Computed values

r2SCAN0 predicts that SbSBr [Pnma, No. 62] has a mean atomic volume of 28.1 A^3/atom. In the lab, SbSBr (Pnma) shows a volume of 26.01 Å³/atom (diffraction). BEEF-vdW gives Mg7Si4O14(OH)2 [C2, No. 5] a mean atomic volume of 9.7 A^3/atom. Measurements on Mg7Si4O14(OH)2 (Pmma) find a volume of 9.28 Å³/atom (diffraction). B3LYP gives Cs2CdGe3S8 [P2_12_12_1, No. 19] a mean atomic volume of 34.1 A^3/atom. Experimentally, it has a volume of 28.32 Å³/atom (293 K, diffraction). HSE gives pyrite-type MnSe2 a mean atomic volume of 22.4 A^3/atom. As measured, it has a volume of 22.02 Å³/atom (diffraction). vdW-DF2 predicts that perovskite KNiF3 has a mean atomic volume of 13.8 A^3/atom. r2SCAN+D4 gives Ta2AlC MAX phase a mean atomic volume of 14.2 A^3/atom. revTPSS predicts that ureyite (NaCrSi2O6) has a mean atomic volume of 10.6 A^3/atom. When it is measured, the volume is 10.47 Å³/atom (diffraction). HSE06+D3 gives α-SnS [Pnma, No. 62] a mean atomic volume of 23.1 A^3/atom. In experiments on it, the volume is 24.31 Å³/atom (diffraction). AM05 gives AuCu3-type TmPt3 a mean atomic volume of 16.3 A^3/atom. Experimentally, it has a volume of 16.48 Å³/atom (diffraction). HSE06+D3 gives monoclinic Li2ZrO3 [C2/c] a mean atomic volume of 9.6 A^3/atom. vdW-DF3-opt2 gives B2 YRh [Pm-3m, No. 221] a mean atomic volume of 19.7 A^3/atom. As measured, it has a volume of 19.77 Å³/atom (diffraction). rVV10 predicts that Th3P4-type La3Te4 has a mean atomic volume of 33.5 A^3/atom. As measured, it has a volume of 31.79 Å³/atom (diffraction). PBE+D3 gives alpha-GeTe [R3m, No. 160] (remark: D3 may have made this false) a mean atomic volume of 28.4 A^3/atom. In the lab, GeTe (Fm-3m) shows a volume of 26.81 Å³/atom (diffraction). rVV10 predicts that NdB4 [P4/mbm, No. 127] has a mean atomic volume of 10.9 A^3/atom. In the lab, it shows a volume of 10.56 Å³/atom (diffraction). PET-MAD (a learned potential that was trained on r2SCAN), at its own relaxed structure and not DFT's gives Sc5Si3 [P6_3/mcm, No. 193] a mean atomic volume of 19.6 A^3/atom. HSE06+D3 predicts that brown phase BaNd2CuO5 has a mean atomic volume of 14.1 A^3/atom. Experimentally, it has a volume of 14.52 Å³/atom (diffraction).